Simulation summary

RbLi2CaSe4 (space group I4mm) was studied in PET-OMat-S (machine-learned potential), where its formation energy equals -1.2 eV/atom. LaIr3 (space group R-3m) (+1.6% biaxial strain in the (0001) plane) was studied in PBEsol, where its lattice constant a equals 5.431 Å, its lattice constant c equals 26.07 Å, its density equals 16.06 g/cm³, its mean distance to the nearest neighbour equals 2.738 Å, its shortest distance from Ir to its first shell of neighbours equals 2.591 Å and its longest distance from Ir to its first shell of neighbours equals 2.765 Å. Experiment gives unstrained LaIr3 (rhombohedral PuNi3 type, R-3m) a = 5.32, c = 26.34 Å (hexagonal setting, diffraction). Within PBEsol, SiO2 (space group P6422) (-2.4% biaxial strain in the (0001) plane) is found to have a calculated smallest direct gap of 5.688 eV. As measured, unstrained SiO2 (P42/mnm) has an optical gap of 8.75 eV (single crystal, 290 K, optical absorption threshold). intermetallic KCo2In9 (space group P6/mmm, #191) (+3% (10-10) biaxial strain) was studied in optB86b-vdW, where its density of states within about 0.4 eV of the Fermi level equals 0.414 states/eV per atom. Ga4NPAs2 (space group P-42m, #111) (at a pressure of 2 GPa) was studied in GFN1-xTB (tight binding), where its volume equals 20 Å³/atom. Within LDA+U, the calcium tin titanium oxide Ca3SnTi2O9 (space group Cmmm, #65) is found to have an electron effective mass of 1.18 m_e. the rhodium cobalt silicide RhCo3Si4 (space group R3, #146) (+2.4% (0001) biaxial strain) was studied in GFN1-xTB (tight binding), where its energy relative to the unstrained cell equals 9.631 meV/atom and its mean in-plane stress, positive in tension equals 5.017 GPa. intermetallic AgZn2Sn (space group F-43m, #216) was studied in PBE, where its mean Fermi velocity equals 11.09 10⁵ m/s. ordered GaTe0.5S0.5 (space group R-3m, #166) was studied in PET-OMat-S (machine-learned potential), where its formation energy equals -0.2 eV/atom. Within PBEsol, the tin cadmium sulfide SnCd2S3 (space group I4/mmm, #139) is found to have a volume of 21 Å³/atom. Within HSE06@PBE, CuPt-ordered Ga2PAs (space group R3m) is found to have a calculated band gap of 1.8 eV. When Ga2PAs (alloy, F-43m) is measured, the band gap is 2.0 eV (300 K). Within PET-OMAD-S (machine-learned potential), GaAlO3 (space group Cm) (-3% biaxial strain in the (001) plane) is found to have a volume of 10 Å³/atom.